First-principles data

| compound | symmetry | system | theory | remark | result | lab value |
|---|---|---|---|---|---|---|
| ordered MgS₀.₈Te₀.₂ | I4̄m2, No. 119 | (001) plane strained biaxially by +0.75% | LDA | - | volume 24.2 Å3/atom | - |
| Ba₂IrZnO₆ | Fm3̄m, No. 225 | (001) plane strained biaxially by -2% | HSE | not the ground state | theoretical band gap Eg 1.43 eV | - |
| Cu₂CdSiSe₂Te₂ | C2, No. 5 | - | HISS | - | volume 25.1 Å3/atom | - |
| CsNaCdO₂ | C2/m, No. 12 | - | r²SCAN | - | ΔEf -1.30 eV atom⁻¹ | - |
| Sn₅Si₂C | P3m1, No. 156 | - | SevenNet-0 (machine-learned potential) | doubtful: it relaxed to a cell whose proportions differ from the given one's by over 8%; without LO-TO splitting | maximum zone-center phonon frequency (no LO-TO splitting) 701 cm⁻¹ | - |
| BaCaBeSb₂ | Cmc2₁, No. 36 | (100) plane strained biaxially by +1.6% | r²SCAN | - | theoretical band gap Eg 0.47 eV | - |
| RbZnP | P6₃/mmc, No. 194 | with the lattice vectors of KZnP | r2SCANh | - | theoretical band gap Eg 1.75 eV | - |
| YTeBr | P4/nmm | - | vdW-DF2 | without LO-TO splitting | maximum zone-center phonon frequency (no LO-TO splitting) 178 cm⁻¹ | - |
| chalcopyrite AgInS2 | I-42d | - | LDA | - | volume 23.4 Å3/atom | volume 24.16 Å³/atom (diffraction) |
| ZrV₃Ru₄ | P4/mmm, No. 123 | - | GGA-PBEsol | - | electronic density of states near the Fermi level (within about 0.2 eV) 1.162 states/eV per atom; spin polarization near EF 28.74 %; arithmetic mean of the Voigt and Reuss shear moduli 69.00 GPa; E_Hill 188.6 GPa; elastic stiffness constant C11 334.8 GPa; elastic stiffness constant C12 181.8 GPa | - |
| Pt₂NiSi₆ | P3̄m1, No. 164 | - | GGA-PBEsol | - | volume 15.0 Å3/atom | - |
| Rb4H2O2BrCl | Pm | - | GGA-PBEsol | - | CBM effective mass 0.40 mₑ | - |
| CdZn3Se4 | Pmm2 | - | GGA-PBEsol | without LO-TO splitting | maximum zone-center phonon frequency (no LO-TO splitting) 223 cm⁻¹ | - |
| Zr₃RhGa₅ | P6̄2m, No. 189 | - | vdW-DF-cx | doubtful: it includes the strain energy of another functional's geometry | ΔEf -0.72 eV atom⁻¹ | - |
| B1 strontium oxide | - | (110) plane strained biaxially by +2.4% | HSE | - | theoretical band gap Eg 4.69 eV | unstrained SrO (Fm-3m): band gap 5.7 eV |
| MgMn4Sn | F-43m | - | HSE | - | electronic density of states near the Fermi level (within about 0.2 eV) 0.719 states/eV per atom | - |
| ordered Na₀.₅Li₀.₅O | P6₃/mmc, No. 194 | - | GGA-PBEsol | - | low-frequency dielectric constant 6.5 | - |
| H₅NBr₂ | Imm2, No. 44 | at a pressure of 4 GPa | r2SCAN+D3(BJ) | without LO-TO splitting | maximum zone-center phonon frequency (no LO-TO splitting) 3257 cm⁻¹ | - |
| CsNaOsO₄ | I4̄, No. 82 | with the lattice vectors of RbNaOsO₄ | DD-r2SCANH | - | theoretical minimum vertical band gap 4.845 eV | - |
| ZrTi₂N | Cmmm, No. 65 | with the lattice vectors of ZrTi₂O | r²SCAN | - | electron-phonon interaction constant lambda 0.229; electron mean free path (EMFP) at 300 K 10.24 nm | - |
| WRuN | C2/m, No. 12 | - | r2SCAN+SOC | - | electronic density of states near the Fermi level (within about 0.2 eV) 0.549 states/eV per atom | - |
| VSnO2 | R-3m | - | GGA-PBEsol | - | elastic stiffness constant C33 263.0 GPa; elastic stiffness constant C44 23.86 GPa; highest spin moment of any atom 1.529 Bohr magnetons | - |
| Al₂In₂PAsSb₂ | Cm, No. 8 | - | LDA | - | ΔEf -0.21 eV atom⁻¹ | - |
| CoPt₃ | C2/m, No. 12 | (001) plane strained biaxially by +3.6% | MEAM (force field) | - | wavenumber of the lowest-lying optical phonon at the Brillouin zone centre (negative if imaginary) 103.4 cm⁻¹ | - |